Calculated properties

formula, symmetry, case, expt., theory, remark, result
In4AlAs2Sb3(11-20), R3m, d_slab = 9.0 Å, -, DFT-PBEsol, -, ionization energy 4.79 eV
InAlO3, C2/m, "neutral In vacancy (V_In), 30-atom host supercell, chemical potentials taken from the elemental phases", -, DFT-PBE, doubtful: it includes the strain energy of another functional's geometry, defect formation energy 8.50 eV
Ba2Mn2OSe2F2, I4/mmm, "(100) surface, 8.5 Å film", -, DFT-PBEsol, -, surface energy 0.65 J/m2
FeB-type TiSi, Pnma, "(100) surface, 9.7 Å film", -, DFT-PBEsol, -, surface energy 2.60 J/m2
monoclinic LiYO2(010), -, d_slab = 6.1 Å, -, DFT-PBEsol, -, mean distance to the nearest neighbour 1.943 Å; distance between the film's outermost nuclei 4.346 Å; shortest distance between two atoms 1.812 Å
Sc4SeTe5, Cm, "sheet, 1 layer", -, rVV10, -, ionization energy 5.36 eV
GaB2N3, Imm2, "C substituting for N (3-fold site), 1 in 15", -, MACE-MPA-0 (machine-learned potential), -, substitution energy 2.52 eV
SiSSe, P3m1, "2D sheet, 4-layer stack", -, HSE03, doubtful, electron affinity 4.77 eV
ZrNbB4, Immm, -, -, DFT-r2SCAN, doubtful: it includes the strain energy of another functional's geometry, energy of formation -0.91 eV/atom
TiMo(010), Cmme, d_slab = 9.1 Å, -, DFT (LDA), -, mean distance to the nearest neighbour 2.592 Å; distance between the film's outermost nuclei 6.773 Å; shortest distance between two atoms 2.548 Å
AlB2N3(010), Cc, d_slab = 12.1 Å, -, HSE06@PBE, -, ionization energy 6.16 eV
In2GaAs3, P3m1, "neutral Ga vacancy (V_Ga), 24-atom host supercell, chemical potentials taken from the elemental phases", -, DFT-PBEsol, doubtful, defect formation energy 2.95 eV
MgCd3S2Te2(11-20), R3m, d_slab = 8.7 Å, -, DFT-PBE, -, electron affinity 3.80 eV
BiTiO3, R-3c, -, -, DFT-PBEsol, -, density 8.493 g/cm³; mean distance to the nearest neighbour 2.088 Å; lattice constant a 5.712 Å; lattice constant c 12.66 Å; mean distance from Ti to its 6 nearest neighbours 2.013 Å
In2AlGaO6, R3, -, -, PBE+D3, doubtful: it includes the strain energy of another functional's geometry, energy of formation -1.94 eV/atom
ZrTiNiSi3(010), Amm2, d_slab = 7.4 Å, -, DFT-r2SCAN, -, density of states within about 0.2 eV of the Fermi level 0.640 states/eV per atom
In3AlP4, Cm, -, -, DFT-PBE, -, volume 24.9 Å³/atom
LaEuP2O8, I-4m2, -, -, PET-OMat-S (machine-learned potential), -, shear modulus (Hill average) 40.81 GPa; Young's modulus (Hill average) 108.2 GPa; elastic constant C11 184.1 GPa; elastic constant C12 21.57 GPa; elastic constant C13 72.66 GPa; elastic constant C33 275.9 GPa
GeSb2Te4, -, "Cd-for-Sb substitution (Cd_Sb) (site 1 of 2) in a sheet, 1 out of 8", -, HSE03, -, calculated widest gap near the Fermi level 0.631 eV; calculated gap between filled and empty levels 0.000 eV
rutile SnO2, P42/mnm, "(001) surface, 6.4 Å film", -, PET-OMat-S+D3(BJ) (machine-learned potential), -, surface energy 1.92 J/m2
CoIr, P4/mmm, -, -, DFT-PBEsol, -, density of states within about 0.4 eV of the Fermi level 1.335 states/eV per atom; spin polarisation near the Fermi level -6.05 %; shear modulus (Hill average) 188.8 GPa; Young's modulus (Hill average) 473.5 GPa; largest spin moment on one atom 0.814 μB; Poisson's ratio (Hill average) 0.254
MgTaNbO6, P4_2nm, -, -, DFT-PBE, -, calculated widest gap near the Fermi level 2.458 eV; calculated gap between filled and empty levels 2.458 eV
NaBi, P4/mmm, "(110) surface, 9.6 Å film", -, DFT-r2SCAN, -, work function 3.02 eV
CdI2-type HfS2, -, "Br-for-S substitution (Br_S), 1 out of 18", "undoped HfS2 (1T octahedral layered, P-3m1): band gap 1.96 eV", PBE+D3(BJ), -, calculated widest gap near the Fermi level 1.007 eV; calculated gap between filled and empty levels 0.000 eV
InAlSbBi(11-20), R3m, d_slab = 6.9 Å, -, DFT-PBE, doubtful: the gap is so narrow that the bands may be crossed or inverted, calculated band gap 0.09 eV
Cd2Zn2Te3Se, R3m, -, -, DFT (LDA), -, density 5.942 g/cm³; mean distance to the nearest neighbour 2.603 Å; lattice constant a 4.323 Å; lattice constant c 42.33 Å; mean distance from Te to its 4 nearest neighbours 2.679 Å; mean distance from Se to its 4 nearest neighbours 2.572 Å
MoWS4, P-6m2, "neutral Mo self-interstitial (Mo_i), 24-atom simulation cell, -1% equibiaxial strain parallel to (0001)", -, DFT-r2SCAN, -, calculated gap between filled and empty levels 0.000 eV
GeSiCSn, P3m1, "neutral Sn on the Ge site (Sn_Ge), 36-atom host supercell, chemical potentials taken from the elemental phases", -, AM05, doubtful: it includes the strain energy of another functional's geometry, defect formation energy 1.04 eV
Cu2Al3(10-11), P-3m1, d_slab = 8.8 Å, -, DFT-PBEsol, -, calculated band gap 0.00 eV
Al3Ga3Sb2As4, P3m1, -, -, DFT-PBEsol, -, energy of formation -0.26 eV/atom
tetragonal PbTiO3, P4mm, -, "a = 3.896, c = 4.136 Å (tetragonal perovskite type)", DFT-PBEsol, -, lattice constant a 3.865 Å
TiSiC2, R3m, "neutral C self-interstitial (C_i), 28-atom host supercell, chemical potentials taken from the elemental phases", -, DFT-PBE, -, defect formation energy 2.63 eV